Calculated properties

TaGe in F-43m, cubic
functional: PBEsol
mean density of states in a window of roughly ±0.2 eV centred on E_F: 0.819 states/eV per atom
⟨v_F⟩: 3.809 10⁵ m/s

CoAgSnSb in Pmn21, orthorhombic
functional: PBE
mean density of states in a window of roughly ±0.2 eV centred on E_F: 0.600 states/eV per atom
spin polarization ratio near the Fermi energy: -14.62 %
highest spin magnetic moment among all atomic sites: 0.753 μ_B

InGaNAs in Pmm2
functional: SCAN
mean density of states in a window of roughly ±0.2 eV centred on E_F: 0.212 states/eV per atom
⟨v_F⟩: 4.993 10⁵ m/s

rock-salt CrN
functional: WC
remark: not the ground state
mean density of states in a window of roughly ±0.2 eV centred on E_F: 1.172 states/eV per atom
⟨v_F⟩: 2.473 10⁵ m/s
spin polarization ratio near the Fermi energy: 56.94 %
highest spin magnetic moment among all atomic sites: 1.775 μ_B
experimental value: ordered moment 2.4 μB (for Cr, in the orthorhombic phase below the Néel point, by neutron diffraction)